We ran r2SCANh on monoclinic TiSrF5 in No. 15 (P = 1.5 GPa) and found that its maximum spin magnetic moment on a single atom is 0.761 μ_B.
We ran vdW-DF2 on TiSi2Se6 in P-31m and found that its computed band gap is 0.00 eV.
We ran DFT-HSE06 on rhombohedral AuRb2Cs3Sb2 in No. 166 and found that its computed smallest valence-to-conduction band gap at the same k-point is 1.883 eV.
We ran PET-OMat-S (machine-learned potential) on tetragonal Ga5CoLa in No. 123 and found that its mean atomic volume is 18.9 Å³ per atom.
When rhombohedral CuIr in No. 166 is calculated with optB88-vdW (remark: without LO-TO splitting), the highest-frequency Γ mode without LO–TO splitting is 246 cm⁻¹.
We ran DFT-r2SCAN on orthorhombic InCu3Mg2 in No. 65 and found that its DOS within ~0.2 eV of EF is 0.202 states/eV per atom.
As measured, Sn (I41/amd) has a volume of 27.05 Å³/atom (diffraction). We ran PET-OMat-S (machine-learned potential) on monoclinic Sn (elemental tin) in No. 11 and found that its mean atomic volume is 38.1 Å³ per atom.
We ran DFT-PBEsol on tetragonal Rb2SeCl4Br2 in No. 139 and found that its ΔHf is -1.18 eV per atom.
We ran DFT-HSE06 on Pt3Cd in Pm-3m (+1.6% biaxial strain in the (001) plane, other dimensions held) and found that its computed band gap is 0.00 eV.
We ran DFT-HSE06 on MgPbSSe in P4/mmm and found that its incompressibility is 59 GPa.
When tetragonal InAlCu2Nb8 in No. 89 is calculated with DFT-r2SCAN, the DOS within ~0.4 eV of EF is 0.814 states/eV per atom, the max. Γ phonon freq. (computed cell) is 423.1 cm⁻¹ and the energy of mixing ΔE_mix (reference states: Nb4CuIn and Nb4CuAl, both in space group I422) is -11.21 meV atom⁻¹.
When Ni3Ag in Pm-3m is calculated with rVV10, the ΔHf is 0.23 eV per atom.
We ran DFT-PBEsol on PdSi in P4/nmm and found that its incompressibility is 175 GPa.
When hexagonal Pd3Ir3Ge2Si in No. 174 is calculated with MS-PBEl (remark: doubtful: it includes the strain energy of another functional's geometry), the ΔHf is -0.35 eV per atom.
We ran OFR2 on NiS2 in Pnnm (on the lattice of NiSe2) and found that its DOS within ~0.2 eV of EF is 0.884 states/eV per atom.
When PdPt2As2 in R-3m is calculated with TPSS (remark: doubtful: it includes the strain energy of another functional's geometry), the ΔHf is -0.25 eV per atom.
When tetragonal Al2ZnMo in No. 119 is calculated with WC (remark: without LO-TO splitting), the highest-frequency Γ mode without LO–TO splitting is 366 cm⁻¹.
When Ta2ZrC2Si in I4mm is calculated with DFT-PBEsol, the DOS within ~0.2 eV of EF is 0.324 states/eV per atom.
We ran PET-OMat-S (machine-learned potential) on rhombohedral Zr5Si in No. 155 (remark: without LO-TO splitting) and found that its highest-frequency Γ mode without LO–TO splitting is 302 cm⁻¹.
When tetragonal TlCs4Br5 in No. 79 ((001) biaxial strain, ε = +0.5%) is calculated with DD-r2SCANH+SOC, the computed band gap is 6.08 eV.
When hexagonal InScTe2 in No. 194 is calculated with MACE-MPA-0 (machine-learned potential), the incompressibility is 28 GPa.
We ran DFT-PBEsol on trigonal V2Ag2MgBaO8 in No. 147 (uniaxial ε_[1-100] = +2.25%, ε⊥ = 0) and found that its computed band gap is 2.68 eV.
We ran PET-OMat-S+D3(BJ) (machine-learned potential) on chalcopyrite AlGaAs2 in No. 122 and found that its mean atomic volume is 22.9 Å³ per atom.
When orthorhombic VTa2Si6 in No. 21 is calculated with DFT-PBEsol, the incompressibility is 192 GPa.
When cubic HfBa6O8 in No. 225 (P = 4 GPa) is calculated with DFT-PBEsol, the εs is 22.2.
When tetragonal Ti4Si3GeSe4 in No. 121 is calculated with DFT-PBEsol, the mean atomic volume is 15.9 Å³ per atom.
When Zn4Cu4As3P in I4mm is calculated with DFT-PBEsol (remark: without LO-TO splitting), the highest-frequency Γ mode without LO–TO splitting is 306 cm⁻¹.
We ran MACE-MPA-0 (machine-learned potential) on NbRuCu4 in F-43m and found that its wavenumber of the lowest-lying optical phonon at the Brillouin zone centre (negative if imaginary) is 95.00 cm⁻¹.
When tetragonal LiAlS2 (lithium aluminum disulfide) in No. 122 is calculated with mBJ, the computed smallest valence-to-conduction band gap at the same k-point is 4.932 eV.
We ran DFT-PBEsol on tetragonal AgTbTe2 in No. 113 (P = 1.5 GPa) and found that its mean atomic volume is 27.5 Å³ per atom.
When triclinic InLiNa2BrCl5 in No. 1 is calculated with TASK (remark: doubtful), the directional harmonic mean hole mass ⟨1/mh*⟩⁻¹ is 5.259 m_e.
When PtNi4 in I4/m (-3% uniaxial strain along [110]) is calculated with DFT-r2SCAN, the DOS within ~0.2 eV of EF is 1.140 states/eV per atom, the spin polarization around the Fermi energy is -73.50 %, the maximum spin magnetic moment on a single atom is 0.835 μ_B, the total energy per atom referenced to zero strain is 7.392 meV atom⁻¹ and the σ_uniaxial (tensile > 0) is -6.760 GPa.